How well do first-principles methods describe AgFeO2 (R-3m)?

Lattice constant a: calculated: DFT-PBEsol 2.82 Å | expt.: 3.039 Å (delafossite, powder, Guinier camera XRD); 3.018 Å (CsCl2I type)
Density: calculated: DFT-PBEsol 7.515 g/cm³ | expt.: 6.39 g/cm³ (delafossite, single crystal, Berman balance in toluene)
Volume: calculated: PET-OMat-S (machine-learned potential) 11.83 Å³/atom; DFT-PBEsol 10.81 Å³/atom | expt.: 12.39 Å³/atom (diffraction)